[optPBE-vdW] As1 H1 In1 Rb1 in P3m1: volume = 27.2 Å³ per atom
[MS0] Ba1 Bi1 Br1 Cd1 in R-3m: volume = 36.3 Å³ per atom
[DFT (PBEsol)] Al2 Ni4 Sc1 Ti1 in P4/mmm: volume = 12.9 Å³ per atom
[vdW-DF-cx] Hf1 Pd3 in Pm-3m: volume = 15.6 Å³ per atom [measured: Hf1 Pd3 (P63/mmc): volume = 15.57 Å³/atom (diffraction)]
[r2SCAN meta-GGA] ZrMo4VN6 in R3: volume = 10.1 Å³ per atom
[SevenNet-0 (machine-learned potential)] chalcopyrite zinc silicon arsenide, P = 1.5 GPa: volume = 21.9 Å³ per atom
[optB86b-vdW] L12 TiPd3 in Pm-3m: volume = 14.7 Å³ per atom [measured: volume = 13.94 Å³/atom (diffraction)]
[PET-OMat-S (machine-learned potential)] Cu2 In2 S3 Te1 in C2: volume = 23.8 Å³ per atom
[PBE0] Se3 Sn2 Te1 Zn2 in C2 (remark: doubtful: it relaxed to a cell whose proportions differ from the given one's by over 8%): volume = 27.9 Å³ per atom
[HSE06 hybrid DFT] In1 Ni1 Pd1 Sc1 in F-43m: volume = 16.4 Å³ per atom
[optPBE-vdW] Pt1 Te5 in Cmmm, P = 3 GPa: volume = 28.9 Å³ per atom
[optB88-vdW] Li3 Zn1 in P-6m2: volume = 16.6 Å³ per atom
[HSE06 hybrid DFT] C1 Ge4 Si5 in I-4m2, P = 6 GPa: volume = 17.7 Å³ per atom
[mBEEF] magnesium silicide in Fm-3m: volume = 20.8 Å³ per atom [measured: volume = 21.22 Å³/atom (diffraction)]
[r2SCAN+D3(BJ)+SOC] Al1 As5 Ga2 In2 in R3m: volume = 24.7 Å³ per atom
[DFT (PBEsol)] Cs2KRbPt2C4 in Cm, -1% biaxial strain in the (010) plane: volume = 26.2 Å³ per atom